DFT results

Formula	Symmetry	Case	lab value	Functional	Remark	Result
monoclinic AlGa$_2$Sb$_3$	Pm	point defect V$_\text{Al}^{0}$ (site 2 of 2), 24-atom cell	-	DFT (LDA)	-	computed gap between filled and empty levels 0.000 eV
Ni	Fm-3m	Pt substituting for Ni, 1 in 27	-	DFT-PBE	-	lattice constant a 3.541 Å; mean distance from the doped site to its 12 nearest neighbours 2.541 Å; change in volume per atom 2.092 %
orthorhombic In$_2$Al$_2$Sb$_3$As	Cmm2	-	-	revPBE+D3(BJ)	doubtful: it includes the strain energy of another functional's geometry	energy of mixing from In4Sb3As and Al4Sb3As in the P-43m structure 8.965 meV/atom
TiVO3	R3c	Pb substituting for V, 25% Pb	-	DFT-PBEsol	not the ground state; doubtful: the moment doesn't fit the electron count, so bands are partly filled on this k-mesh	net spin moment of the cell 6.52 μB; largest spin moment on one atom 1.868 μB
Rb2LiAu3	P-3m1, no. 164	-	-	DFT-PBE	-	formation energy -0.35 eV per atom
orthorhombic SnPb$_2$SeTe$_2$(100) surface	Imm2	8.9 Å film	-	DFT-HSE06	-	electron affinity 3.66 eV
monoclinic Na$_3$ICl$_2$	C2/c	-	-	DFT-PBEsol	-	computed band gap 3.79 eV
marcasite-type RuTe$_2$(010) surface	Pnnm	6.4 Å film	-	HSE06@PBE	-	computed smallest direct gap 0.469 eV
trigonal ZnHgCdS$_3$(11$\bar{2}$0) surface	P3m1	8.0 Å film	-	DFT-PBEsol	-	ionization potential 5.90 eV
tetragonal Si$_3$GeSn$_2$	I$\bar{4}$m2	-	-	DFT-PBEsol	doubtful: the gap is so narrow that the bands may be inverted	mean electron effective mass 0.05 electron masses
trigonal In$_3$AgNi(11$\bar{2}$0) surface	P3m1	4.6 Å film	-	r²SCAN+rVV10	doubtful: it includes the strain energy of another functional's geometry	surface energy 0.91 J/m²
brucite (MgH$_2$O$_2$)	-	-	volume 8.20 Å³/atom (diffraction)	rev-vdW-DF2	-	volume 8.0 Å³ per atom
t-HfO$_2$(100) surface	-	7.2 Å film	HfO2 (phase not stated): electron affinity 2.7 eV	HSE06@PBE	-	electron affinity 1.54 eV
monoclinic SnMo$_3$Te$_8$	Pm	-	-	DFT (LDA)	-	density of states within about 0.4 eV of the Fermi level 0.490 states/eV per atom
rhombohedral AlBN$_2$(11$\bar{2}$0) surface	R3m	4.3 Å film	-	PBEsol+D3(BJ)	doubtful: it includes the strain energy of another functional's geometry	surface energy 2.21 J/m²
SnGe6Si3	R3m	neutral O interstitial, 30-atom cell	-	DFT-r2SCAN	-	largest shift of a host atom 0.439 Å
monoclinic Sb$_2$STe$_2$(010) surface	C2/m	6.2 Å film	-	revPBE+D3(BJ)	-	ionization potential 4.72 eV
orthorhombic FeMnB$_2$	Pmn2$_1$	-	-	MACE-MPA-0 (machine-learned potential)	-	formation energy -0.46 eV per atom
rhombohedral ordered Sn$_{0.2}$Ge$_{0.4}$Si$_{0.4}$	R3m	point defect Ga$_\text{Ge}$ (next to 4 Ge), 25% Ga	-	PBE+D3(BJ)	-	density of states within about 0.4 eV of the Fermi level 0.193 states/eV per atom
orthorhombic Tl$_2$Ag$_2$AsCl(100) surface	Pmn2$_1$	9.2 Å film	-	DFT-PBE	-	surface energy 0.16 J/m²
trigonal MoSeTe	P$\bar{3}$m1	atomically thin sheet, 1 layer	-	PBE+D3(BJ)	doubtful	ionization potential 5.46 eV
tetragonal GeF$_2$	P4$_1$2$_1$2	-	-	DFT-PBE	-	mean electronic relative permittivity 2.776; long-wavelength refractive index (mean over directions) 1.666; birefringence (extraordinary less ordinary index) 0.012
tetragonal Ge$_2$CO$_2$	I$\bar{4}$m2	-	-	MACE-MPA-0+D3(BJ) (machine-learned potential)	-	formation energy -0.78 eV per atom
trigonal Cd$_2$AsCl(11$\bar{2}$0) surface	P3m1	6.6 Å film	-	DFT-PBEsol	-	ionization potential 5.31 eV